## Al3LiGd [I4mm]
MACE-MPA-0 (machine-learned potential) results
bulk modulus B: 63 GPa

## Cd3S2Se [Imm2]
Stillinger-Weber (force field) results
bulk modulus B: 58 GPa

## AlKF4 [I-4m2]
PET-MAD-S 1.6+D3(BJ) (machine-learned potential) results
bulk modulus B: 29 GPa

## rhombohedral KNbO3 [R3m]
MACE-MPA-0 (machine-learned potential) results
bulk modulus B: 95 GPa
experiment: KNbO3 (orthorhombic, Amm2): bulk modulus = 143 GPa (300 K, isothermal, Murnaghan fit up to 12 GPa, X-ray diffraction under pressure)

## bct Sn [I4/mmm]
r2SCAN results
bulk modulus B: 44 GPa
experiment: bulk modulus = 56.65 GPa (body-centered tetragonal, high-pressure phase, extrapolated to zero pressure, diamond anvil XRD)

## Zn4MnS5 [P6_3mc]
SevenNet-0 (machine-learned potential) results
bulk modulus B: 65 GPa

## MoNb [Pm-3m]
PBEsol results
bulk modulus B: 232 GPa

## Hg5S2Se2Te [Imm2]
SevenNet-l3i5 (machine-learned potential) results
bulk modulus B: 42 GPa

## Hf2TiSi6 [C222]
PET-OMat-S (machine-learned potential) results
bulk modulus B: 132 GPa

## spinel Sc2ZnO4
PBE results
bulk modulus B: 148 GPa

## HfGeO4 [Pmmm]
PBE results
bulk modulus B: 199 GPa
experiment: HfGeO4 (I41/a): bulk modulus = 242 GPa (high-pressure angle-dispersive powder X-ray diffraction)

## Al3LuO6 [R3]
MACE-MPA-0 (machine-learned potential) results
bulk modulus B: 192 GPa